## Zr2GaC MAX phase, O_i
r2SCAN results
volume that one added O atom takes up: 6.3 Å³
change of the cell's net moment with one O atom added: 0.00 μB

## Cu2HfGa (P63/mmc), (0001) surface, slab: large
r2SCAN results
adsorption energy of H2O by r2SCAN: -1.17 eV
adsorption energy of NH3 by r2SCAN: -1.40 eV
adsorption energy of H2O less that of NH3 by r2SCAN: 0.227 eV

## Ti3Ge (I-4)
r2SCAN+rVV10 results
remark: the magnetic order is undecided
largest atomic moment: 0.30 μB
magnetisation: 0.00 T
size of the spin polarisation at Fermi level: 0.00 %
lead of parallel spins over the best other order: -3 meV per magnetic atom

## La3IrCd3 (Fd-3m)
r2SCAN results
net magnetic moment: 0.00 μB/atom

## CaMgGeO4 olivine
HSE06 with spin-orbit coupling where it matters, over all directions results
mean electron effective mass: 0.44 m_e

## MnGa2 (P4/mmm)
r2SCAN+rVV10 results
shear modulus: 61 GPa
Young's modulus: 153 GPa

## HfMnFe4 (F-43m)
r2SCAN results
density: 9.45 g/cm³
energy above competing phases: 1 meV/atom
cohesive energy: 4.84 eV/atom
states at Fermi level: 0.61 per eV per atom

## ScO (Pmmn), (031) surface
RPBE results
adsorption energy of H by RPBE: -0.80 eV

## KTb2CuS4 (Cmcm), (1 3 0) surface
r2SCAN results
remark: may be polar
surface energy: 0.73 J/m2

## Bi3Ta12SbO36 (Cm), (1 0 0) surface
r2SCAN results
surface energy: 0.91 J/m2

## Sr2La2O5 (Cmcm)
r2SCAN+rVV10 results
volume: 17.3 Å³/atom

## CsAlO2 (cesium aluminate) (Fd-3m)
G0W0 with spin-orbit coupling results
calculated band gap: 7.49 eV

## ZrCu4Ag (F-43m), (1 0 0) surface
r2SCAN+rVV10 results
work function: 4.56 eV

## HfFeAl (Cmcm)
r2SCAN results
density: 9.21 g/cm³
energy above competing phases: 7 meV/atom
cohesive energy: 5.27 eV/atom
states at Fermi level: 0.40 per eV per atom

## BaPb3O4 (P-62c), (10-10) surface
r2SCAN+rVV10 results
surface energy: 0.54 J/m2

## Ti2VO5 (C2/c), (3 1 0) surface
r2SCAN results
surface energy: 1.35 J/m2

## Ni2Si (Pnma)
r2SCAN results
root-mean-square Fermi velocity: 3.97 10⁵ m/s
plasma frequency along a: 4.47 eV
plasma frequency along b: 4.50 eV
plasma frequency along c: 4.16 eV

## Mg5Te3Se2 (I-4m2), elements: metals
r2SCAN results
remark: another defect is cheaper
energy of the cheapest swap of two unlike atoms: 7.06 eV

## Th2Ir4Ga3 (Cmce)
r2SCAN results
phonon-limited resistivity at 300 K along the best direction in r2SCAN: 73.12 μΩ cm
ratio of the highest to the lowest resistivity by direction in r2SCAN: 1.21
phonon-limited resistivity at 77 K by Ziman's formula in r2SCAN: 15.96 μΩ cm
rise of the phonon-limited resistivity with temperature at 300 K in r2SCAN: 0.347 % per K
Drude lifetime of the electrons at 300 K in r2SCAN: 9.0 fs
plasma energy in r2SCAN: 2.61 eV

## P4O6 (I-43m), (321) surface
r2SCAN+rVV10 results
surface energy: 0.07 J/m2

## CuGaCr4S8 (F-43m)
HSE06 results
calculated band gap: 1.63 eV

## V3B4 (Immm), spin polarization neglected
r2SCAN results
density: 5.51 g/cm³
cohesive energy: 6.42 eV/atom
states at Fermi level: 0.377 per eV per atom
experiment: V3B4 (orthorhombic, Immm): density 5.43 g/cm³ (theoretical density)

## Ba3In2O6 (I4/mmm)
DD-RSH-CAM with spin-orbit coupling results
calculated band gap: 3.15 eV
experiment: band gap 2.8 eV (tetragonal, powder)

## GaAlAsP (R3m), Br_i
the study of a defect (r2SCAN, against HSE06's band edges) results
defect's formation energy in mid-gap, under the growth that favours it: 4.53 eV
interstitial's formation energy in mid-gap, from its element: 3.31 eV